Al3InO6 in R-3, no. 148; DFT (PBE); computed smallest direct gap 3.679 eV
Al2LaO6Y in Pm, no. 6; DFT (PBEsol); computed smallest direct gap 2.173 eV
HfZrO4 (HZO) in P-4m2, no. 115, +1.6% strain along [001], no Poisson relaxation; HSE06@PBE; computed smallest direct gap 6.372 eV
H2O (water) in P42nm, no. 102; rSCAN; computed smallest direct gap 6.323 eV; vs expt.: H2O (ice, P63/mmc): optical gap = 7.4 eV (ultraviolet absorption edge)
MgO4Zn3 in P3m1, no. 156, +1% equibiaxial strain in (0001), other strain components zero; DFT (PBE); computed smallest direct gap 1.114 eV; vs expt.: Mg0.25Zn0.75O (alloy, wurtzite, P63mc): band gap = 3.8 eV (film, 300 K, optical absorption)
ScAl2BN4 in Pm; DFT (PBEsol); computed smallest direct gap 2.471 eV
Cd5Se4Te in I-4m2, no. 119, with the lattice vectors of Hg5Se4Te; PBEsol+D3(BJ); computed smallest direct gap 0.390 eV; vs expt.: CdSe0.8Te0.2 (alloy, P63mc): band gap = 1.56 eV (film, optical absorption)
KNaF2 in R-3m; PBE+D4; computed smallest direct gap 5.966 eV